First-principles data

Within PBE, rock-salt CrN (remark: not the ground state) is found to have a ρ of 6.164 g/cm³, an average nearest-neighbor distance of 2.072 Å, an a-axis length of 4.143 Å and an average Cr-site bond length (6 nearest neighbors) of 2.072 Å. When it is measured, the density is 6.1 g/cm³ (B1, X-ray density) and a = 4.14 Å (cubic B1 rocksalt, paramagnetic, 300 K).